r2SCAN+U predicts that CsCuO (I41/acd) has a formation energy from the elements of -1.09 eV per atom.

r2SCAN+U+rVV10 predicts that Ba2CuF6 (Cmce) has a crystal density of 5.63 g/cc and an energy relative to the most stable decomposition products of -21 meV per atom.

Experimentally, Bi2S3 (Pnma) has a volume of 25.36 Å³/atom (diffraction). optB88-vdW predicts that Bi2S3 (P-3m1) has an atomic volume of 27.1 Å³ per atom.

DFT-r2SCAN predicts that the (10-1) BeAs2 surface (C2/c) has a surface energy of 0.84 J m⁻².

Boltzmann equation in r2SCAN+rVV10 gives CdIn2SnP4 (I-4) (temperature: 300) an isotropically averaged lattice contribution to the thermal conductivity at room temperature (vdW-corrected r2SCAN) of 25.2 W/(m K), a worst-direction phonon thermal conductivity k_ph at room temperature (Boltzmann transport, r2SCAN) of 23.93 W/(m K), a highest-to-lowest directional ratio of lattice thermal conductivity κ_l at room temperature obtained by solving the BTE with r2SCAN force constants of 1.08, an average phonon linewidth-to-frequency ratio at room temperature from the Boltzmann transport equation with r2SCAN of 0.34 % and a relative coherence contribution to the lattice thermal conductivity at room temperature (BTE, r2SCAN) of 0.38 %.

Boltzmann equation in PET-MAD, on a structure that the potential relaxed and DFT didn't gives CuHgZnGaTe4 (I-4) (temperature: 300) a wave-like tunneling fraction of κ_L at room temperature from the Boltzmann transport equation with a machine learning potential of 2.24 %, a Γ_4ph/Γ_total of heat-carrying modes (300 K, BTE, ML potential) of 15.3 %, a Λ_50 at room temperature (phonon BTE, MLIP) of 110.9 nm, a lattice thermal conductivity along the a axis at room temperature from the Boltzmann transport equation with a machine learning interatomic potential of 3.08 W/(m K), a lattice contribution to the thermal conductivity along b at room temperature (Boltzmann transport, ML interatomic potential) of 3.08 W/(m K) and a lattice thermal conductivity along the c axis at room temperature (BTE, MLIP) of 2.77 W/(m K).

r2SCAN+rVV10 predicts that the (001) surface of Cs2TlP7 (Cm) (remark: may be polar) has a surface energy of 0.47 J m⁻².

r2SCAN, for one domain at 0 K predicts that Al2Ti3Si2O13 (P312) has an unsigned longitudinal piezoelectric modulus d in the c direction of 0.0 pC/N.

evGW0 predicts that AlGePN4 (I212121) has a computed energy gap of 5.32 eV.

DFT-HSE06 predicts that Co3(C2O4)(SeO3)2 (C2/m) has a phonon mean free path at 50% cumulative lattice thermal conductivity at room temperature (BTE, HSE06) of 20.2 nm and a HSE06-BTE ratio of four-phonon to total scattering for heat-conducting modes at room temperature of 20.6 %.

a photodiode's simulation (drift-diffusion, with HSE06's gap and AMSET on r2SCAN's bands) gives LuYGaSbO7 (Imma) (wavelength: 248, thickness: 2000, diameter: 50, bias: 3, gap: HSE06, bands: semilocal) a photodiode cut-off frequency of 2.92 GHz, a QE at 248 nm of 96 %, an efficiency-bandwidth product of 2.79 GHz and a saturation photocurrent per unit area of 742.1 A/cm².

r2SCAN+rVV10 gives MgBe7Te8 (C2) a modulus of rigidity (G) of 36 GPa and a Young's modulus of 88 GPa.

DFT-HSE06 gives Cu3GeO4 (C2/m) a computed E_g (direct) of 2.65 eV.

DFT-r2SCAN predicts that AgCuB2Se4 (P2221) has a crystal density of 5.86 g/cc, an energy relative to the most stable decomposition products of 63 meV per atom and a cohesive energy of 3.80 eV per atom.

Ziman's formula (on r2SCAN's electron-phonon coupling, with PBEsol's spin-orbit correction) predicts that Rb3Au3Zn4 (P-3m1) (spin-orbit: if heavy) has a temperature coefficient of the phonon-limited resistivity at room temperature (r2SCAN, with any spin-orbit correction) of 0.342 % per K.

r2SCAN+rVV10 gives Tl2LaSbS4 (C2) an atomic volume of 27.5 Å³ per atom.

DFT-HSE06 gives Li3LuZr3Ni4In3Bi (Cm) a computed E_g (direct) of 0.52 eV, a crystal density of 8.26 g/cc and an energy relative to the most stable decomposition products of 71 meV per atom.

DFT-r2SCAN gives ZrWRe2N6 (R3) an atomic volume of 11.2 Å³ per atom.

HSEsol gives CaCu2O3 (Cmmm) an atomic volume of 11.6 Å³ per atom.

DFT-r2SCAN predicts that Ti7N (R-3) has a formation energy from the elements of -0.46 eV per atom.

DFT-PBEsol gives ReRuAl (P4mm) an atomic volume of 13.7 Å³ per atom.

r2SCAN0 predicts that CaHgO2 (Cmcm) has a computed E_g (direct) of 4.84 eV, a crystal density of 5.46 g/cc and an energy relative to the most stable decomposition products of 63 meV per atom.

r2SCAN+rVV10 predicts that the (001) Ni5SnTe2 surface (I4/mmm) has a work function of 4.38 eV.

r2SCAN+U predicts that FeAl2(PO4)3 (R3c) has a largest atomic magnetic moment of 3.93 μ_B, a saturation magnetization of 0.00 T and an energetic preference for ferromagnetism over the lowest-lying alternative ordering of -19.3 meV per magnetic atom.